Computed values

[PBE0] Mn2 Ti1 (P63/mmc): net magnetic moment = 0.01 μB/atom
[vdW-DF3-opt2, Reuss's bound, as under hydrostatic pressure] paraelectric cesium dihydrogen phosphate: bulk modulus = 24 GPa
[vdW-DF2] γ-titanium aluminide (P4/mmm): formation energy = -0.41 eV/atom; vs measured: formation enthalpy -72.7 kJ/mol
[HSE06] TbMnO3 (Pnma) (remark: of the electrons alone, at long wavelengths): refractive index = 2.19, birefringence = 0.0848
[r2SCAN, corrected for spin-orbit coupling] marcasite-type chromium diantimonide: formation energy = -0.08 eV/atom
[AM05] hcp holmium (remark: 4f moments left out): net magnetic moment = 0.00 μB/atom; vs measured: saturation moment per atom 10.34 μB (magnetization)
[B3LYP] L12-ordered Fe3Pt: lattice constant a = 3.816 Å; vs measured: a = 3.727 Å (Cu3Au type (L1_2))
[PET-OMATPES (a learned potential that was trained on r2SCAN), at its own relaxed structure and not DFT's] aluminum antimonide (AlSb) (F-43m): formation energy = -0.26 eV/atom; vs measured: formation enthalpy -50.4 kJ/mol, or -0.261 eV per atom
[PBE] ZrTe3O8 (Ia-3): lattice constant a = 11.619 Å; vs measured: a = 11.308 Å (293 K, diffraction)
[PET-OMATPES (a learned potential that was trained on r2SCAN), at its own relaxed structure and not DFT's] mercuric fluoride (HgF2) (Fm-3m): volume = 14.3 Å³/atom; vs measured: volume 14.17 Å³/atom (diffraction)
[PBEsol] L12 TaRh3 (Pm-3m): lattice constant a = 3.846 Å; vs measured: a = 3.86 Å
[PBEsol, at 300 K with vibrations, on the crystal relaxed again in that] alpha-WB (I41/amd): volume = 10.3 Å³/atom; vs measured: volume 10.27 Å³/atom (diffraction)